Computed values

At the LDA level, 1T-hafnium(IV) sulfide (remark: without LO-TO splitting) shows a highest zone-center phonon of 336 cm-1. In experiments on it, the highest zone-centre phonon is 338 cm⁻¹ (Raman at room temperature).

According to r²SCAN, Co3VZn2 [P4/mmm] (remark: without LO-TO splitting) has a highest zone-center phonon of 303 cm-1.

According to PET-OMAD-S (machine-learned potential), MgCd4Te5 [I-4m2] (remark: without LO-TO splitting) has a highest zone-center phonon of 263 cm-1.

At the PBEsol level, PdSr2 [I4/mmm] (remark: without LO-TO splitting) shows a highest zone-center phonon of 137 cm-1.